Calculated properties

V3Re (space group No. 65)
functional: OFR2
average DOS within approximately ±0.4 eV of the Fermi level: 0.902 states/eV per atom

Zr2TaN3 (space group Immm), on the lattice of Zr2VN3
functional: DFT (r2SCAN)
calculated E_gap: 0.0 eV

Mg2Zn2S3Se (space group No. 156)
functional: PET-OMat-S (machine-learned potential)
remark: without LO-TO splitting
ω_max(Γ): 374 cm^-1

KBe2BO3F2 (space group R32), -2.25% biaxial strain in the (10-10) plane
functional: DFT (PBEsol)
calculated E_gap: 6.2 eV
measured: unstrained KBe2BO3F2 (R32): optical gap = 8.45 eV (UV absorption edge)

Ca3Sn2PbTe6 (space group No. 12), +0.5% biaxial strain in the (001) plane
functional: PET-OMAD-S (machine-learned potential)
remark: without LO-TO splitting
ω_max(Γ): 164 cm^-1

AgIrS2 (space group No. 166)
functional: DFT (r2SCAN)
mean atomic volume: 20 Å³/atom

Ti2Pt (space group I4/mmm)
functional: MVS
average DOS within approximately ±0.2 eV of the Fermi level: 0.533 states/eV per atom
average vF: 5.271 10⁵ m/s

Ta3VN2 (space group No. 156)
functional: HSEsol+SOC
average DOS within approximately ±0.2 eV of the Fermi level: 0.360 states/eV per atom

WPt (space group No. 129)
functional: DFT (PBEsol)
mean atomic volume: 15 Å³/atom

Cu2GaZn3 (space group No. 115)
functional: DFT (r2SCAN)
phonon-limited in-plane resistivity ρab at room temperature: 6.506 μΩ-cm
c-axis resistivity due to electron-phonon scattering at room temperature: 7.083 μΩ-cm
λep: 0.508
electron mean free path (EMFP) at room temperature: 11.75 nm

TlScCdF6 (space group P312), on the lattice of CsScCdF6
functional: PET-MAD-S 1.6 (machine-learned potential)
remark: without LO-TO splitting
ω_max(Γ): 471 cm^-1

Ba2LaAsO6 (space group No. 225)
functional: PET-OMat-S (machine-learned potential)
polycrystalline longitudinal sound velocity: 5.679 km/s
aggregate shear-wave velocity VS: 3.060 km/s
elastic-constant Debye temperature TD: 409.5 K

BP (boron phosphide) (space group No. 225)
functional: DFT (LDA)
average DOS within approximately ±0.2 eV of the Fermi level: 0.382 states/eV per atom
average vF: 10.84 10⁵ m/s

ZnAlAsO (space group Pca21)
functional: r2SCAN+rVV10
formation energy per atom: -1.1 eV per atom

PdAuNiSn (space group No. 156), on the lattice of InAuNiSn
functional: DFT (LDA)
average DOS within approximately ±0.2 eV of the Fermi level: 0.498 states/eV per atom
average vF: 4.646 10⁵ m/s

KLiAgVTe4 (space group I-4), on the lattice of KNaLiVTe4
functional: hybrid DFT (HSE06)
calculated minimum direct energy gap: 0.536 eV